DFT results

[DFT-LDA] AlRu₇ (Fmm2, orthorhombic): volume = 13 Å³/atom
[evGW@r²SCAN] TaInF₆ (R3̄m, rhombohedral): calculated E_g (direct) = 8.865 eV
[r²SCAN] Be (beryllium) (P6₃/mmc, hexagonal): volume = 8 Å³/atom; vs measured: volume 8.11 Å³/atom (diffraction)
[GGA-PBEsol] Pt₃Ir₅ (P4/mmm, tetragonal), at 2.5 GPa: N(E) within ~0.2 eV of E_F = 1.238 states/eV per atom
[GGA-PBEsol] L12 titanium trialuminide: bulk modulus = 112 GPa; vs measured: TiAl3 (tI8, I4/mmm): bulk modulus 105.6 GPa (polycrystal, average of single-crystal constants)
[HSE] Mo₂YLaN₆ (Pm, monoclinic): calculated E_g (direct) = 2.255 eV
[r²SCAN] ordered Hg₀.₇₅Zn₀.₂₅Se (R3m, rhombohedral), (112̄0) plane strained biaxially by +1%: volume = 28 Å³/atom
[r²SCAN] Ge₂BiSbTe₅ (Cm, monoclinic): minimum optical phonon frequency ω_min at the Γ point (imaginary modes negative) = -63.76 cm^-1
[PET-MAD-S 1.6 (machine-learned potential)] SrTiPt2Ga (I-4m2): modulus of rigidity (Hill average) = 34.50 GPa, aggregate Young's modulus Y (VRH) = 92.94 GPa, single-crystal elastic constant C11 = 133.2 GPa, single-crystal elastic constant C12 = 78.01 GPa, single-crystal elastic constant C13 = 87.21 GPa, single-crystal elastic constant C33 = 141.5 GPa
[DFT-LDA] ordered In₀.₇₅Al₀.₂₅Sb₀.₇₅As₀.₂₅ (Cm, monoclinic), -1.5% axial strain in the [100] direction: energy relative to the unstrained structure = 1.510 meV atom⁻¹, stress along the uniaxial loading direction (positive for tension) = -1.023 GPa
[r²SCAN] Hf2ZrN (Cmmm), -1.2% uniaxial strain along [010]: minimum optical phonon frequency ω_min at the Γ point (imaginary modes negative) = 120.8 cm^-1
[r²SCAN] ordered Sn₀.₂₅Si₀.₇₅ (P2/m, monoclinic): minimum optical phonon frequency ω_min at the Γ point (imaginary modes negative) = 54.19 cm^-1, orientation-averaged phonon thermal conductivity at 300 K = 37.38 W/(m K), direction-averaged lattice contribution to the thermal conductivity at 300 K with every element isotopically pure = 41.10 W/(m K)